DFT results

hexagonal close-packed Zn | DFT (LDA) | atomic volume: 13 A^3/atom; vs measured: volume 15.21 Å³/atom (diffraction)